DFT results

At the r2SCAN+rVV10 level, InTe (indium monotelluride) (No. 166) shows a vibrational free energy at 50 K of 18 meV per atom, a vibrational free energy at 100 K of 9 meV per atom, a vibrational free energy at 200 K of -22 meV per atom, a vibrational free energy at 298 K of -65 meV per atom, a vibrational free energy at 600 K of -241 meV per atom and a vibrational free energy at 1000 K of -534 meV per atom.

At the r2SCAN level, rhombohedral lanthanum aluminate shows a root mean square atomic displacement (La, ∥ c, 298 K) of 0.063 Å, a u_rms of La perpendicular to c at 298 K of 0.063 Å, a root mean square atomic displacement (Al, ∥ c, 298 K) of 0.055 Å, a u_rms of Al perpendicular to c at 298 K of 0.055 Å, a root mean square atomic displacement (O, ∥ c, 298 K) of 0.078 Å and a u_rms of O perpendicular to c at 298 K of 0.075 Å.

According to r2SCAN, ZrSi2 (Cmcm) has a highest phonon energy ħω_max of 57 meV.

According to HSE06+SOC, positive charge carriers (holes) in CaV₂O₆ (calcium metavanadate) (No. 12) (remark: The holes are so heavy that they may hop rather than move in bands, which the calculation assumes) has a thermopower at 900 K for a doping level of 1e+18 cm⁻³ of 893 uV/K, a thermopower at 900 K for a doping level of 1e+19 cm⁻³ of 695 uV/K, a thermopower at 900 K for a doping level of 1e+20 cm⁻³ of 497 uV/K and a thermopower at 900 K for a doping level of 1e+21 cm⁻³ of 298 uV/K.

According to r2SCAN, 21R-silicon carbide (No. 160) (at 300 kelvin) has a phonon frequency at which cumulative κ_lat reaches 50% of the total of 173 cm^-1 and a phonon frequency at which cumulative κ_lat reaches 90% of the total of 361 cm^-1.

According to r2SCAN+SOC, Zn₂SnTe₄ (No. 111) (remark: The undoped crystal's own electrons and holes change the coefficient by 10 μV/K or more up to 10¹⁹ per cm³ at 300 K, up to 10²⁰ at 600 K and up to 10²⁰ at 900 K, and the second set's often at heavier doping and lower temperature too. Those values, of which some even have their sign reversed, hang on the gap, and on giving electrons and holes the same relaxation time. r2SCAN usually makes a gap too narrow. HSE06 gives these bands a gap of 0.19 eV) has a Seebeck coefficient S of the undoped material at 300 K of -67 uV/K, a Seebeck coefficient S of the undoped material at 600 K of -61 uV/K and a Seebeck coefficient S of the undoped material at 900 K of -55 uV/K.

According to r2SCAN, TiRhPdCu (Pmmm) has a resistivity temperature coefficient α at 300 K of 0.37 % per K, a 77 K resistivity of 1.8 μΩ-cm, a 8 nm wire resistivity at 300 K along the best of three axes of 36 μΩ-cm, a current-weighted MFP at 300 K of 27 nm, a Drude lifetime τD at T = 300 K of 45 fs and an electronic thermal conductivity from the Wiedemann–Franz law at 300 K of 51 W/m·K.

According to r2SCAN+SOC, electron carriers in tetragonal scheelite bismuth vanadate has a thermopower at 300 K for a doping level of 1e+18 cm⁻³ of -679 uV/K, a thermopower at 300 K for a doping level of 1e+19 cm⁻³ of -480 uV/K, a thermopower at 300 K for a doping level of 1e+20 cm⁻³ of -284 uV/K and a thermopower at 300 K for a doping level of 1e+21 cm⁻³ of -101 uV/K.

At the r2SCAN+rVV10 and r2SCAN level, CuAuGa₂Te₄ (No. 82) shows an elastic constant C11 of 78.3 GPa, an elastic constant C12 of 47.2 GPa, an elastic constant C13 of 47.6 GPa, an elastic constant C33 of 76.9 GPa, an elastic constant C44 of 32.2 GPa and an elastic constant C66 of 33.4 GPa.

At the r2SCAN level, BaGeO₃ (barium germanate) (No. 19) (remark: without LO-TO splitting) shows a highest phonon wavenumber at q = 0 (without LO–TO splitting) of 809 cm^-1.

At the r2SCAN level, YScGe₂O₇ (No. 5) shows a volume per atom of 13.1 A^3/atom.

At the HSE06 level, Cs₂Al₂O(AsO₄)₂ (No. 2) shows an optical dielectric constant of 2.47, a refractive index (RI) of 1.57, a birefringence Δn of 0.021, an optical reflectivity at photon energies below Eg of 0.049 and a clamped-ion polarisability of 20.9 Å³ per formula unit.

At the r2SCAN+U+rVV10 level, Co(H₂PO₄)₂·2H₂O (No. 14) shows an average self-force constant of Co of 176 N/m, an average self-force constant of H of 224 N/m, an average self-force constant of P of 1051 N/m and an average self-force constant of O of 442 N/m.

According to r2SCAN, BaCa6O(PO4)4 (R-3m) has an εs of 11.3.

At the r2SCAN level, In₂GaF₅ (No. 123) (remark: has imaginary modes) shows an optical dielectric constant of 3.10, a refractive index (RI) of 1.76, a birefringence Δn of 0.081, an optical reflectivity at photon energies below Eg of 0.076, a clamped-ion polarisability of 14.6 Å³ per formula unit and a highest polar LO phonon frequency of 525 cm^-1.

According to r2SCAN, Ba₄Nb₂TeO₁₂ (No. 160) has a largest linear electro-optic coefficient of 11.4 pm/V, a max. electro-optic FOM (n³r) of 101 pm/V and a maximum electro-optic figure of merit n³r/ε (ε along the field) of 3.89 pm/V.

According to r2SCAN+SOC, electrons in Rb2Pt(CN)4 (Imma) has a peak relaxation-time-normalized power factor at 300 K of 8.0 ×10¹⁰ W/(m K² s), a peak relaxation-time-normalized power factor at 600 K of 19 ×10¹⁰ W/(m K² s) and a peak relaxation-time-normalized power factor at 900 K of 26 ×10¹⁰ W/(m K² s).

According to PBEsol, Y₅Zr₃Ni₁₆As₁₂ (No. 189) has a phonon energy at which the cumulative resistivity at 77 K reaches 50% of its total of 15 meV.

At the r2SCAN+SOC level, electrons in SrCaCr2O8 (I-4m2) shows a peak relaxation-time-normalized power factor at 300 K of 4.7 ×10¹⁰ W/(m K² s), a peak relaxation-time-normalized power factor at 600 K of 12 ×10¹⁰ W/(m K² s) and a peak relaxation-time-normalized power factor at 900 K of 18 ×10¹⁰ W/(m K² s).

At the r2SCAN+SOC level, positive charge carriers (holes) in Sr₄CaO₅ (No. 87) shows a thermopower at 900 K for a doping level of 1e+18 cm⁻³ of 891 uV/K, a thermopower at 900 K for a doping level of 1e+19 cm⁻³ of 693 uV/K, a thermopower at 900 K for a doping level of 1e+20 cm⁻³ of 495 uV/K and a thermopower at 900 K for a doping level of 1e+21 cm⁻³ of 299 uV/K.

According to HSE06+SOC, electron carriers in ScPS₄ (scandium thiophosphate) (No. 2) has a thermopower at 900 K for a doping level of 1e+18 cm⁻³ of -692 uV/K, a thermopower at 900 K for a doping level of 1e+19 cm⁻³ of -494 uV/K, a thermopower at 900 K for a doping level of 1e+20 cm⁻³ of -297 uV/K and a thermopower at 900 K for a doping level of 1e+21 cm⁻³ of -112 uV/K.

According to r2SCAN, Mg₃MoN₄ (No. 31) has an upper limit of the phonon spectrum of 896 cm^-1, a ⟨ωph⟩ of 426 cm^-1, a ΘD from the first moment of the phonon DOS of 817 K, a largest frequency gap in the phonon band structure of 108 cm^-1, a zero-point energy of 79.2 meV per atom and a specific heat at constant volume at 298 K of 0.623 J g⁻¹ K⁻¹.

At the r2SCAN level, Heusler Fe₂MnSi shows a zero-point volume expansion of 0.62 % of volume, an equilibrium volume at 300 K of 10.92 A^3/atom, a density at 300 K of 7.40 g/cm^3, a static bulk modulus of 217 GPa, a bulk modulus at 0 K of 209 GPa and a bulk modulus at 300 K of 203 GPa. When it is measured, the volume is 10.92 Å³/atom (diffraction).

According to r2SCAN+rVV10, P₂S₃ (diphosphorus trisulfide) (No. 31) (at 600 kelvin) has a 50% thermal conductivity accumulation frequency at 100 nm grain size of 82 cm^-1 and a 90% thermal conductivity accumulation frequency at 100 nm grain size of 211 cm^-1.

At the r2SCAN+U+SOC level, positive charge carriers (holes) in MgNiO₃ (No. 148) shows a thermopower at 300 K for a doping level of 1e+18 cm⁻³ of 812 uV/K, a thermopower at 300 K for a doping level of 1e+19 cm⁻³ of 614 uV/K, a thermopower at 300 K for a doping level of 1e+20 cm⁻³ of 416 uV/K and a thermopower at 300 K for a doping level of 1e+21 cm⁻³ of 219 uV/K.

According to r2SCAN, spinel Co3Se4 (Fd-3m) (at 600 K) has a cubic-to-harmonic force ratio in percent at classical thermal displacements of 23, a percent of heat-carrying phonon scattering due to four-phonon processes of 9 and a percentage contribution of tunneling to thermal conductivity of 4.

According to r2SCAN, the XPS Se 3d signal of Mg₂In₂Se₅ (No. 164) (reference: 2H-NbSe2, in space group 194) has a binding energy below the valence band edge of 53.29 eV, a core-electron binding energy shift (ΔCEBE) of 0.19 eV, a core-level shift excluding final-state screening of -0.60 eV and a final-state contribution to the CLS of 0.79 eV.

At the r2SCAN level, Ba2CrN3 (P-1) shows a u_rms(N) along a at 298 K of 0.110 Å, an rms vibrational amplitude of N in the b direction at 298 K of 0.103 Å and a root mean square atomic displacement (N, ∥ c, 298 K) of 0.094 Å.

At the r2SCAN+rVV10 level, BaSr₅S₆ (No. 12) (at 600 kelvin) shows a median mean free path of heat-carrying phonons of 32 nm, a median vg of heat-carrying phonons of 2.5 km s⁻¹ and a median τ of heat-carrying phonons of 12 ps.

According to r2SCAN, KNdW₂O₈ (potassium neodymium tungstate) (No. 12) (at 300 kelvin) has a 50% thermal conductivity accumulation frequency at 100 nm grain size of 53 cm^-1 and a 90% thermal conductivity accumulation frequency at 100 nm grain size of 243 cm^-1.

At the HSE06+SOC level, electron carriers in Y₂MgGe₂ (No. 127) shows a thermopower at 600 K for a doping level of 1e+18 cm⁻³ of 3 uV/K, a thermopower at 600 K for a doping level of 1e+19 cm⁻³ of 3 uV/K, a thermopower at 600 K for a doping level of 1e+20 cm⁻³ of 3 uV/K and a thermopower at 600 K for a doping level of 1e+21 cm⁻³ of 5 uV/K.

At the r2SCAN level, La₃Os₂O₁₀ (No. 12) shows a La-projected ⟨ωph⟩ of 121 cm^-1, an Os-projected ⟨ωph⟩ of 204 cm^-1 and an O-projected ⟨ωph⟩ of 425 cm^-1.